DFT results

When the yttrium scandium oxide Y₃ScO₆ (R3̄) is calculated with r²SCAN, the V/N is 14.1 A^3/atom. When the thallium protactinium fluoride Tl₃PaF₈ (Pm3̄m) is calculated with PBE0, the V/N is 20.1 A^3/atom. When the titanium sulfide Ti₂₀S₂₁ (Pmm2) is calculated with r²SCAN+rVV10, the V/N is 15.0 A^3/atom. When Ba2Sc2(B2O5)(BO3)2 (P-1) is calculated with r²SCAN, the V/N is 12.4 A^3/atom. Measurements on Ba2Sc2(B2O5)(BO3)2 (C2/c) find a volume of 12.30 Å³/atom (diffraction). We ran r²SCAN on intermetallic Sr₅In₄ (Pnma) and found that its V/N is 38.7 A^3/atom. We ran GGA-PBEsol on intermetallic Ho₂Pt (Pnma) and found that its V/N is 23.5 A^3/atom. We ran r²SCAN on intermetallic TiPt₅Al (P4/mmm) and found that its V/N is 15.6 A^3/atom. We ran r²SCAN on NaCu4S3 (R-3m) and found that its V/N is 15.9 A^3/atom.